DFT results

Formula	Space group	System	Theory	Remark	Result	experimental value
AlCu2ScSe4	I-42m	-	PET-OMat-S (machine-learned potential)	-	bulk modulus 62 GPa	-
Al3Au4Hf	P4/mmm	-	LDA	-	calculated band gap 0.00 eV	-
GaTl2Zr	I4/mmm	-	PET-OMAD-S (machine-learned potential)	-	lowest optical phonon at the zone centre (negative if imaginary) 44.79 cm⁻¹	-
B4CaSc	P6/mmm	-	PET-OMat-S (machine-learned potential)	-	elastic constant C44 114.6 GPa; Poisson's ratio (Hill average) 0.132; longitudinal speed of sound in a polycrystal 10.15 km/s; transverse speed of sound in a polycrystal 6.608 km/s; elastic Debye temperature 966.6 K	-
AuBiCsRb	Ama2	-	CAM-B3LYP	-	calculated smallest direct gap 3.636 eV	-
Cu2I4Zn	I-42m	-	PET-MAD-S 1.6 (machine-learned potential)	-	elastic constant C44 18.62 GPa; Poisson's ratio (Hill average) 0.279; longitudinal speed of sound in a polycrystal 2.759 km/s; transverse speed of sound in a polycrystal 1.528 km/s; elastic Debye temperature 161.3 K	-
AsGa3Sb2	P3m1	at 6 GPa	HSE06	doubtful	calculated band gap 0.29 eV	-
B2FeRe	Amm2	-	r2SCAN	-	density of states within about 0.2 eV of the Fermi level 0.443 states/eV per atom; mean Fermi velocity 4.132 10⁵ m/s; spin polarisation near the Fermi level -17.40 %; largest spin moment on one atom 2.163 μB	-
AgSeTeY	R-3m	-	r2SCAN+SOC	-	volume 27.3 Å³/atom	-
pyrochlore Lu2V2O7	Fd-3m	-1.2% uniaxial strain along [110]	r2SCAN+D3(BJ)	-	density of states within about 0.4 eV of the Fermi level 0.217 states/eV per atom; spin polarisation near the Fermi level 99.97 %; largest spin moment on one atom 0.883 μB; energy relative to the unstrained cell 1.253 meV/atom; uniaxial stress, positive in tension -3.083 GPa	unstrained Lu2V2O7 (Fd-3m): ordered moment = 0.97 μB (powder, for V, 5 K, SQUID saturation moment per V)
CCdTi2	P63/mmc	-	r2SCAN	-	volume 14.9 Å³/atom	-
AlSi2Y2	C2/m	-	HSE06	-	volume 20.2 Å³/atom	AlSi2Y2 (Immm): volume = 20.17 Å³/atom (diffraction)